Simulation summary

WSnS<sub>4</sub>, 2D sheet
functional: PBE
workfunction: 5.9 eV

MgInAlO<sub>4</sub> (R3m), uniaxial strain ∥ [1-100]: +2%
functional: MACE-MPA-0 (machine-learned potential)
V/N: 12 Å³/atom

CdI<sub>2</sub>, 2D sheet, in-plane strain: +3%, biaxial
functional: PBEsol
electron affinity (EA): 3.9 eV

Ga<sub>2</sub>Sb<sub>2</sub>Se<sub>3</sub>Te<sub>3</sub> (C2/m)
functional: PBEsol
ρ<sub>calc</sub>: 6.208 g/cm^3
average distance from each atom to its closest neighbor: 2.718 Å
cell parameter a: 19.82 Å
lattice constant b: 3.948 Å
c: 6.871 Å
interaxial angle β in the conventional cell: 93.65 °

MnBiS2Cl (C2/m), +2% biaxial strain in the (001) plane
functional: SCAN
largest local spin magnetic moment μ<sub>spin</sub>: 4.484 Bohr magnetons

wurtzite Si<sub>0.5</sub>Ge<sub>0.5</sub>
functional: GFN1-xTB (tight binding)
total-energy difference E − E_Cm: 31.60 meV/atom

ordered W<sub>0.5</sub>Mo<sub>0.5</sub>O<sub>3</sub> (P4cc), (001) biaxial strain, ε = +0.5%
functional: PBEsol
theoretical band gap E<sub>g</sub>: 0.8 eV

WMo<sub>2</sub>N<sub>3</sub> (P6<sub>3</sub>/mmc), under 5 GPa pressure
functional: r2SCAN
density of states within about 0.4 eV of the Fermi energy: 0.441 states/eV per atom

ZnWO<sub>4</sub> (P2/c), [100]–[010] shear strain: +3%
functional: PET-MAD-S 1.6 (machine-learned potential)
energy difference ΔE with respect to the unstrained lattice: 0.467 meV/atom
shear stress σ<sub>s</sub>: 0.549 GPa

Sn<sub>3</sub>PtS<sub>8</sub> (C2/m)
functional: r²SCAN+rVV10
theoretical band gap E<sub>g</sub>: 1.3 eV

Pt<sub>10</sub>Zn<sub>3</sub>Sn<sub>3</sub> (Amm2)
functional: PBEsol
ΔE<sub>f</sub>: -0.4 eV atom⁻¹

TaNb5CN5 (P3m1)
functional: r²SCAN+rVV10
density of states within about 0.4 eV of the Fermi energy: 0.427 states/eV per atom

SiO2 (P6222), +3% biaxial strain in the (11-20) plane
functional: PBEsol
remark: doubtful
direction-averaged hole mass m<sub>h</sub> (harmonic mean): 2.411 m_e

FeCoMn2 (F-43m), -1% biaxial strain in the (111) plane
functional: MACE-MPA-0 (machine-learned potential)
energy difference ΔE with respect to the unstrained lattice: 2.171 meV/atom
mean biaxial stress (tension positive): -3.235 GPa

cubic LaAlO<sub>3</sub>, uniaxial strain ∥ [110]: +2%
functional: PBEsol
theoretical band gap E<sub>g</sub>: 3.2 eV
experimental value: unstrained LaAlO3 (R-3c): band gap = 5.6 eV (single crystal, optical measurement)

anatase TiO<sub>2</sub>
functional: revPBE
V/N: 12 Å³/atom
experimental value: volume = 12.01 Å³/atom (diffraction)

SnO<sub>2</sub> (C222<sub>1</sub>)
functional: r2SCAN
cell parameter a: 5.715 Å
lattice constant b: 9.830 Å
c: 9.729 Å
ρ<sub>calc</sub>: 3.663 g/cm^3
average distance from each atom to its closest neighbor: 1.928 Å
min. NN distance for Sn: 1.915 Å
experimental value: SnO2 (cassiterite, P42/mnm): density = 7 g/cm³ (synthetic)

GeSi<sub>2</sub>C<sub>2</sub> (R3m)
functional: r2SCAN
density of states within about 0.2 eV of the Fermi energy: 0.208 states/eV per atom

cuprite (Cu<sub>2</sub>O), (001) biaxial strain, ε = +1.5%
functional: PBEsol
ρ<sub>calc</sub>: 6.252 g/cm^3
average distance from each atom to its closest neighbor: 1.835 Å
smallest first-neighbour distance of copper: 1.835 Å
maximum first-shell Cu–neighbour separation r<sub>max</sub>: 1.835 Å
(001) out-of-plane strain: -2.667 %
experimental value: unstrained Cu2O (Pn-3m): density = 6 g/cm³ (293 to 298 K)

4H-ZnS, (0001) biaxial strain, ε = +0.8%
functional: PBE
theoretical band gap E<sub>g</sub>: 2.2 eV
experimental value: unstrained ZnS (4H, P63mc): band gap = 3.85 eV

RuPd (R-3m)
functional: r2SCAN
ρ<sub>calc</sub>: 12.14 g/cm^3
average distance from each atom to its closest neighbor: 2.706 Å
cell parameter a: 2.706 Å
c: 13.43 Å
min. NN distance for Ru: 2.706 Å

BaPbSr<sub>2</sub>Hf<sub>4</sub>O<sub>12</sub> (I4/mmm), (001) biaxial strain, ε = +1%
functional: PBE
theoretical band gap E<sub>g</sub>: 3.5 eV

BaNbIr<sub>6</sub>Si<sub>4</sub> (P6/mmm)
functional: PET-OMat-S (machine-learned potential)
ΔE<sub>f</sub>: -0.4 eV atom⁻¹

Na<sub>4</sub>VTeO<sub>6</sub> (P-1)
functional: r2SCAN
largest local spin magnetic moment μ<sub>spin</sub>: 2.400 Bohr magnetons